BeZn3Te4 in P-4m2, No. 115 | PET-OMAD-S (machine-learned potential) | average lattice thermal conductivity at room temperature: 14.28 W/(m·K) | in-plane (⊥ c) lattice thermal conductivity at room temperature: 15.48 W/(m·K) | c-axis component of the lattice thermal conductivity tensor at room temperature: 11.87 W/(m·K) | Tr(κL)/3 at room temperature with zero isotopic mass variance: 14.88 W/(m·K)
CsSrP in P4/nmm | GGA-PBEsol (remark: doubtful: two programs disagree under PBEsol) | average lattice thermal conductivity at room temperature: 1.105 W/(m·K) | in-plane (⊥ c) lattice thermal conductivity at room temperature: 1.345 W/(m·K) | c-axis component of the lattice thermal conductivity tensor at room temperature: 0.626 W/(m·K) | Tr(κL)/3 at room temperature with zero isotopic mass variance: 1.107 W/(m·K)
GaAl2P3 in Pmn2_1, No. 31 | PET-OMat-S (machine-learned potential) | average lattice thermal conductivity at room temperature: 33.78 W/(m·K) | Tr(κL)/3 at room temperature with zero isotopic mass variance: 34.39 W/(m·K)
BaMg2Sb2 in P-3m1 | r²SCAN | average lattice thermal conductivity at room temperature: 7.076 W/(m·K) | in-plane (⊥ c) lattice thermal conductivity at room temperature: 7.281 W/(m·K) | c-axis component of the lattice thermal conductivity tensor at room temperature: 6.667 W/(m·K) | Tr(κL)/3 at room temperature with zero isotopic mass variance: 7.220 W/(m·K)
MgHgZnS3 in P3m1, No. 156 | r²SCAN | average lattice thermal conductivity at room temperature: 2.305 W/(m·K) | in-plane (⊥ c) lattice thermal conductivity at room temperature: 2.926 W/(m·K) | c-axis component of the lattice thermal conductivity tensor at room temperature: 1.062 W/(m·K) | Tr(κL)/3 at room temperature with zero isotopic mass variance: 2.365 W/(m·K)
chalcopyrite ZnSiN2 | r²SCAN | average lattice thermal conductivity at room temperature: 54.27 W/(m·K) | in-plane (⊥ c) lattice thermal conductivity at room temperature: 52.87 W/(m·K) | c-axis component of the lattice thermal conductivity tensor at room temperature: 57.05 W/(m·K) | Tr(κL)/3 at room temperature with zero isotopic mass variance: 57.00 W/(m·K)
hexagonal LiO in P6_3/mmc, No. 194, -0.8% (0001) biaxial strain | r²SCAN (remark: doubtful) | average lattice thermal conductivity at room temperature: 8.303 W/(m·K) | c-axis component of the lattice thermal conductivity tensor at room temperature: 6.419 W/(m·K) | Tr(κL)/3 at room temperature with zero isotopic mass variance: 8.419 W/(m·K)
AgZn2GaTe4 in I-42m | r²SCAN (remark: doubtful) | average lattice thermal conductivity at room temperature: 4.888 W/(m·K) | c-axis component of the lattice thermal conductivity tensor at room temperature: 4.769 W/(m·K)
Na4HgSb2 in R-3m, No. 166 | r²SCAN | average lattice thermal conductivity at room temperature: 1.149 W/(m·K) | in-plane (⊥ c) lattice thermal conductivity at room temperature: 1.239 W/(m·K) | c-axis component of the lattice thermal conductivity tensor at room temperature: 0.969 W/(m·K) | Tr(κL)/3 at room temperature with zero isotopic mass variance: 1.151 W/(m·K)
Al8AsN7 in F-43m, No. 216 | PET-OMat-S (machine-learned potential) | average lattice thermal conductivity at room temperature: 41.25 W/(m·K) | Tr(κL)/3 at room temperature with zero isotopic mass variance: 41.26 W/(m·K)
ordered Mg0.75Zn0.25O in C2/m, No. 12, +1.5% (100) biaxial strain | PET-OMAD-S (machine-learned potential) | average lattice thermal conductivity at room temperature: 9.351 W/(m·K) | Tr(κL)/3 at room temperature with zero isotopic mass variance: 9.589 W/(m·K)
rhombohedral perovskite LaAlO3 | r²SCAN | average lattice thermal conductivity at room temperature: 10.31 W/(m·K) | in-plane (⊥ c) lattice thermal conductivity at room temperature: 9.632 W/(m·K) | c-axis component of the lattice thermal conductivity tensor at room temperature: 11.66 W/(m·K) | Tr(κL)/3 at room temperature with zero isotopic mass variance: 10.32 W/(m·K); vs experiment: thermal conductivity = 9 W/(m K) (295 K), thermal conductivity = 0.32 W/(cm K) (single crystal, substrate at superconducting YBCO bolometer operating temperature)
B4 MgS | r²SCAN | average lattice thermal conductivity at room temperature: 40.30 W/(m·K) | in-plane (⊥ c) lattice thermal conductivity at room temperature: 39.92 W/(m·K) | c-axis component of the lattice thermal conductivity tensor at room temperature: 41.07 W/(m·K) | Tr(κL)/3 at room temperature with zero isotopic mass variance: 42.75 W/(m·K)
ordered Mg0.5Zn0.5Se in R3m, No. 160, at 3 GPa | PET-OMat-S (machine-learned potential) | average lattice thermal conductivity at room temperature: 11.53 W/(m·K) | in-plane (⊥ c) lattice thermal conductivity at room temperature: 11.92 W/(m·K) | c-axis component of the lattice thermal conductivity tensor at room temperature: 10.74 W/(m·K) | Tr(κL)/3 at room temperature with zero isotopic mass variance: 12.06 W/(m·K)
ordered Mg0.5Zn0.5O in P-6m2, No. 187 | PET-MAD-S 1.6 (machine-learned potential) | average lattice thermal conductivity at room temperature: 31.11 W/(m·K) | in-plane (⊥ c) lattice thermal conductivity at room temperature: 24.89 W/(m·K) | c-axis component of the lattice thermal conductivity tensor at room temperature: 43.56 W/(m·K) | Tr(κL)/3 at room temperature with zero isotopic mass variance: 32.47 W/(m·K)
SiC in Imm2, No. 44, -1.5% (001) biaxial strain | PET-OMat-S+D3(BJ) (machine-learned potential) | average lattice thermal conductivity at room temperature: 253.7 W/(m·K) | Tr(κL)/3 at room temperature with zero isotopic mass variance: 272.8 W/(m·K); vs experiment: SiC (4H, P63mc): thermal conductivity = 4.9 W/(cm K) (very high purity, lightly n-type)
chalcopyrite MgSnAs2 | PET-OMAD-S (machine-learned potential) | average lattice thermal conductivity at room temperature: 9.008 W/(m·K) | in-plane (⊥ c) lattice thermal conductivity at room temperature: 9.006 W/(m·K) | c-axis component of the lattice thermal conductivity tensor at room temperature: 9.011 W/(m·K) | Tr(κL)/3 at room temperature with zero isotopic mass variance: 9.147 W/(m·K)
ordered Al0.25In0.75N in P-43m, No. 215 | GGA-PBEsol | average lattice thermal conductivity at room temperature: 70.53 W/(m·K) | Tr(κL)/3 at room temperature with zero isotopic mass variance: 71.47 W/(m·K)
InB3N4 in P-43m | r²SCAN | average lattice thermal conductivity at room temperature: 9.860 W/(m·K) | Tr(κL)/3 at room temperature with zero isotopic mass variance: 9.928 W/(m·K)
alpha-quartz SiO2 in P3221, -2% biaxial strain in the (0001) plane | PET-OMAD-S (machine-learned potential) | average lattice thermal conductivity at room temperature: 7.086 W/(m·K) | in-plane (⊥ c) lattice thermal conductivity at room temperature: 5.072 W/(m·K) | c-axis component of the lattice thermal conductivity tensor at room temperature: 11.11 W/(m·K) | Tr(κL)/3 at room temperature with zero isotopic mass variance: 7.102 W/(m·K); vs experiment: unstrained SiO2 (P3121): thermal conductivity = 10.4 W/(m K) (single crystal, along c, 300 K, TPRC recommended value from compiled measurements); unstrained SiO2 (quartz, P3121): thermal conductivity = 7.7 W/(m K) (at Earth-surface temperature), thermal conductivity = 6.69 W/(m K) (single crystal, in the basal plane, 273 to 290 K)
B4P2AsSb in Pmm2, No. 25, at 10 GPa | PET-OMAD-S (machine-learned potential) | average lattice thermal conductivity at room temperature: 185.0 W/(m·K) | Tr(κL)/3 at room temperature with zero isotopic mass variance: 210.9 W/(m·K)
LiAlS2 in R-3m, No. 166 | r²SCAN | average lattice thermal conductivity at room temperature: 6.322 W/(m·K) | in-plane (⊥ c) lattice thermal conductivity at room temperature: 8.323 W/(m·K) | c-axis component of the lattice thermal conductivity tensor at room temperature: 2.320 W/(m·K) | Tr(κL)/3 at room temperature with zero isotopic mass variance: 6.377 W/(m·K)
rutile SnO2 in P4_2/mnm, No. 136, +1.5% (100) biaxial strain | PET-OMat-S+D3(BJ) (machine-learned potential) | average lattice thermal conductivity at room temperature: 32.89 W/(m·K) | in-plane (⊥ c) lattice thermal conductivity at room temperature: 28.36 W/(m·K) | c-axis component of the lattice thermal conductivity tensor at room temperature: 41.95 W/(m·K) | Tr(κL)/3 at room temperature with zero isotopic mass variance: 34.41 W/(m·K); vs experiment: unstrained SnO2 (P42/mnm): thermal conductivity = 0.302 W/(cm K) (ceramic, 310.5 K, 98 wt% SnO2, bulk density 6.56 g/cm3), thermal conductivity = 98 W/(m K) (along c, 300 K); unstrained SnO2 (rutile, P42/mnm): thermal conductivity = 55 W/(m K) (in the basal plane)
zinc-blende AlP in F-43m | GGA-PBEsol | average lattice thermal conductivity at room temperature: 85.23 W/(m·K) | Tr(κL)/3 at room temperature with zero isotopic mass variance: 85.23 W/(m·K); vs experiment: thermal conductivity = 0.9 W/(cm K) (300 K)